DFT-LDA gives rock-salt BiSe a volume of 28 Å³ per atom. When BiSe (Fm-3m) is measured, the volume is 26.87 Å³/atom (diffraction).
PET-MAD-S 1.6 (machine-learned potential) predicts that Rb2SiF6 (Fm-3m) (+1% uniaxial strain along [111]) has a volume of 17 Å³ per atom.
GGA-PBEsol gives TaMoN2 (P3m1) a volume of 10 Å³ per atom.
GGA-PBE predicts that PtPb (P63/mmc) has a volume of 23 Å³ per atom. Experimentally, it has a volume of 21.49 Å³/atom (diffraction).
GGA-PBE gives SrCaTiO₄ (I4mm, No. 107) a volume of 13 Å³ per atom.
optB88-vdW predicts that GeCSi₆ (Cm, No. 8) (-1.2% (100) biaxial strain) has a volume of 19 Å³ per atom.
MACE-MPA-0 (machine-learned potential) gives LiCo6N4 (P-6m2) (remark: doubtful: it relaxed to a cell whose proportions differ from the given one's by over 8%) a volume of 8 Å³ per atom.
PET-OMat-S+D3(BJ) (machine-learned potential) gives zinc-blende ZnS (F-43m, No. 216) a volume of 19 Å³ per atom. As measured, it has a volume of 19.78 Å³/atom (diffraction).
PET-OMat-S (machine-learned potential) gives Sr2ZrSnO6 (P4/mmm) a volume of 14 Å³ per atom.
r²SCAN predicts that HfGe₃Si₂N₈ (Pm, No. 6) has a volume of 12 Å³ per atom.
MACE-MPA-0 (machine-learned potential) predicts that TiGe₃O₈ (C2/m, No. 12) has a volume of 10 Å³ per atom.
MACE-MPA-0 (machine-learned potential) gives ordered MnSe₀.₇₅Te₀.₂₅ (Pmm2, No. 25) (uniaxially strained by -2.4% along [100]) a volume of 21 Å³ per atom.
SevenNet-l3i5+D3(BJ) (machine-learned potential) predicts that Na₂ZnHfO₄ (C2/m, No. 12) has a volume of 12 Å³ per atom.
GGA-PBE predicts that Pb₃ZrTi₂O₉ (P4/mmm, No. 123) has a volume of 13 Å³ per atom.
GGA-PBE predicts that Fe₃Ni₄ (C2/m, No. 12) (-3% (100) biaxial strain) has a volume of 11 Å³ per atom.
PET-MAD-S 1.6 (machine-learned potential) gives YIn₃N₄ (Pmmm, No. 47) a volume of 13 Å³ per atom.
DFT-LDA predicts that wurtzite Si₀.₅Ge₀.₅ (P6₃mc, No. 186) has a volume of 21 Å³ per atom.
DFT-LDA predicts that PbO (P4/nmm) has a volume of 19 Å³ per atom. Experimentally, PbO (P4/nmm) has a volume of 19.88 Å³/atom (300 K, diffraction).
GGA-PBE predicts that Mg₂AlTaO₆ (Fm-3m, No. 225) has a volume of 11 Å³ per atom.
DFT-LDA predicts that 1T-TiSSe has a volume of 19 Å³ per atom.
PBE+U gives layered Li₂MnO₃ a volume of 9 Å³ per atom. In experiments on Li2MnO3 (C2/m), the volume is 8.24 Å³/atom (diffraction).
MACE-MPA-0 (machine-learned potential) predicts that ordered Sn₀.₅Ge₀.₅O₂ (Cmmm, No. 65) has a volume of 11 Å³ per atom.
SevenNet-0 (machine-learned potential) gives Sc₄O₃S₃ (P2/m, No. 10) (under 16 GPa) (remark: doubtful: it relaxed to a cell whose proportions differ from the given one's by over 8%) a volume of 13 Å³ per atom.
rev-vdW-DF2 predicts that GaGe₂BiSe₅ (P3m1, No. 156) has a volume of 24 Å³ per atom.
GGA-PBE predicts that α-HGaO2 (Pnma) has a volume of 9 Å³ per atom. In experiments on HGaO2 (Pnma), the volume is 8.22 Å³/atom (293 K, diffraction).
PET-OMat-S (machine-learned potential) predicts that FePtNi (I4mm, No. 107) has a volume of 13 Å³ per atom.
MACE-MPA-0+D3(BJ) (machine-learned potential) predicts that TiSn3Se8 (P-3m1) (+2% uniaxial strain along [1-100]) has a volume of 25 Å³ per atom.
rev-vdW-DF2 gives Nb₂PtS₂Se₄ (P3m1, No. 156) a volume of 21 Å³ per atom.
PBE+D3(BJ) gives GaYN2 (P-4m2) a volume of 15 Å³ per atom.
DFT-LDA predicts that ordered Ca₀.₅Ba₀.₅ZrO₃ (P4mm, No. 99) has a volume of 14 Å³ per atom.
DFT-LDA predicts that NbMo (Pm-3m, No. 221) has a volume of 16 Å³ per atom.
DFT-LDA gives ordered Ga₀.₃₇₅Al₀.₆₂₅As (P3m1, No. 156) (+1.2% (11-20) biaxial strain) a volume of 23 Å³ per atom.